Computed values

Formula & Symmetry & Method & Result & experiment \\
\hline
Ag$_7$Sn & P$\bar{6}$m2, No. 187 & r²SCAN & formation energy per atom 0.01 eV/atom & - \\
zinc-blende ZnTe & - & r²SCAN & r2SCAN high-frequency relative permittivity 7.83 & electronic permittivity = 7.28 (300 K) \\
NaSbP$_2$Se$_6$ & P2$_1$, No. 4 & r2SCAN+rVV10 & frequency of the lowest Γ-point optical mode 27 cm⁻¹; highest zone-centre phonon wavenumber with the longitudinal-optical (LO) correction 524 cm⁻¹; average frequency of the IR-active modes 64 cm⁻¹ & - \\
CsPbF$_3$ & R3m, No. 160 & r2SCAN+rVV10 & atomic volume 25.8 Å3/atom & CsPbF3 (Pm-3m): volume = 21.77 Å³/atom (diffraction) \\
LiTlSe & Pnma, No. 62 & r²SCAN & electron band mass 0.38 m_e & - \\
Sr$_3$Sc$_2$O$_5$Cl$_2$ & I4/mmm, No. 139 & r2SCAN+rVV10 & atomic volume 16.4 Å3/atom & - \\
RbBiSe$_2$ & R$\bar{3}$m, No. 166 & r2SCAN+rVV10 & atomic volume 31.6 Å3/atom & - \\
LaLu$_5$Pd$_4$ & P4/mmm, No. 123 & r²SCAN & mass density 10.57 g/cm^3; ΔE vs. competing phases 31 meV/atom; cohesive energy E$_c$ 4.93 eV/atom; N(E$_F$) 0.70 per eV per atom & - \\
Ca3Al2N4 & P21/c & r²SCAN & formation energy per atom -1.34 eV/atom & - \\
LuYBr$_3$Cl$_3$ & R3, No. 146 & r2SCAN+rVV10 & atomic volume 31.3 Å3/atom & - \\
MnFeCoGe & F-43m & r²SCAN & formation energy per atom -0.08 eV/atom & - \\
Cs$_2$InCrBr$_6$ & Fm$\bar{3}$m, No. 225 & r²SCAN & formation energy per atom -1.45 eV/atom & - \\
CoCuSi$_2$ & Fm$\bar{3}$m, No. 225 & r2SCAN+rVV10 & magnetic moment per atom 0.00 Bohr magnetons per atom & - \\
Hg(IO$_3$)$_2$ & P2$_1$, No. 4 & r2SCAN, of the electrons alone, at long wavelengths & RI 2.071; birefringence 0.322 & - \\
LaThP$_2$ & R$\bar{3}$m, No. 166 & r²SCAN & mass density 6.79 g/cm^3; ΔE vs. competing phases -4 meV/atom; cohesive energy E$_c$ 5.97 eV/atom; N(E$_F$) 0.38 per eV per atom & - \\
Li$_4$SrSb$_2$ & P6$_3$/mmc, No. 194 & r²SCAN & magnetic moment per atom 0.00 Bohr magnetons per atom & - \\
Rb$_2$CuAlSb$_2$ & Pmmn, No. 59 & r2SCAN+rVV10 with independent particles and HSE06's gap & ε$_∞$ (IPA) 9.91; polarization-dependent absorption edge shift 1.23 eV; photovoltaic efficiency limit for an absorber thickness of 500 nm 17.9 %; absorption coefficient at 589 nm 35.62 per μm & - \\
CsRbK$_2$(O$_2$)$_2$ & P$\bar{3}$m1, No. 164 & r²SCAN & formation energy per atom -1.13 eV/atom & - \\
Cs6PtTe2 & P-62m & r2SCAN+rVV10 & atomic volume 46.1 Å3/atom & - \\
NaIrSi & P213 & r²SCAN & mass density 6.42 g/cm^3; ΔE vs. competing phases 379 meV/atom; cohesive energy E$_c$ 4.47 eV/atom; N(E$_F$) 0.30 per eV per atom & - \\
KSrH$_3$ & R3c, No. 161 & HSE & theoretical bandgap 4.16 eV & - \\
NiAs-type LaI & - & PBEsol, quasi-harmonic to first order & PBEsol coefficient of linear thermal expansion (CLTE) at 300 K, averaged over the three axes 15.3 ×10⁻⁶ K⁻¹; PBEsol mean coefficient of linear thermal expansion (CLTE) between 300 and 1000 K 15.9 ×10⁻⁶ K⁻¹; PBEsol Grüneisen parameter γ at 300 K 1.76 & - \\
NH3 & P63/mmc & the Bethe-Salpeter equation (on r2SCAN's bands) & lowest singlet exciton binding energy from the Bethe–Salpeter equation 1.408 eV; energy of the first bright exciton relative to the lowest singlet exciton 0.000 meV; total oscillator strength of the first bright excitonic transition 1.67 per nm³; exciton singlet–triplet splitting 308.3 meV & - \\
Na$_3$LuI$_6$ & C2, No. 5 & HSE & theoretical bandgap 4.43 eV & - \\
CaTa$_2$O$_6$ & Immm, No. 71 & r²SCAN & magnetic moment per atom 0.00 Bohr magnetons per atom & - \\
Cs$_2$HfCl$_6$ & Fm$\bar{3}$m, No. 225 & a fit to the RPA's screening (on r2SCAN's bands) & screening parameter μ 1.28 Å⁻¹ & - \\
K2Li3Bi4 & I4/mmm & r²SCAN & atomic volume 27.4 Å3/atom & - \\
Rh$_3$Ga$_2$Pb & P6/mmm, No. 191 & r2SCAN+rVV10 & largest principal plasma frequency 5.75 eV; difference between the maximum and minimum plasma frequencies 3.22 eV & - \\
Rb$_2$SiF$_6$ & Fm$\bar{3}$m, No. 225 & r²SCAN & static k value 4.7 & - \\
MoO3 & Pmc21 & r²SCAN & atomic volume 13.7 Å3/atom & MoO3 (Pnma): volume = 12.68 Å³/atom (293 K, diffraction) \\
baddeleyite-type ScOF & - & HSE & atomic volume 11.5 Å3/atom & volume = 11.46 Å³/atom (diffraction) \\
ferroelectric KDP (KH$_2$PO$_4$) & - & r2SCAN+rVV10, at 0 K, by one route & spontaneous polarisation 6.3 μC/cm² & spontaneous polarisation = 4.95 μC/cm² (maximum, far below Curie point) \\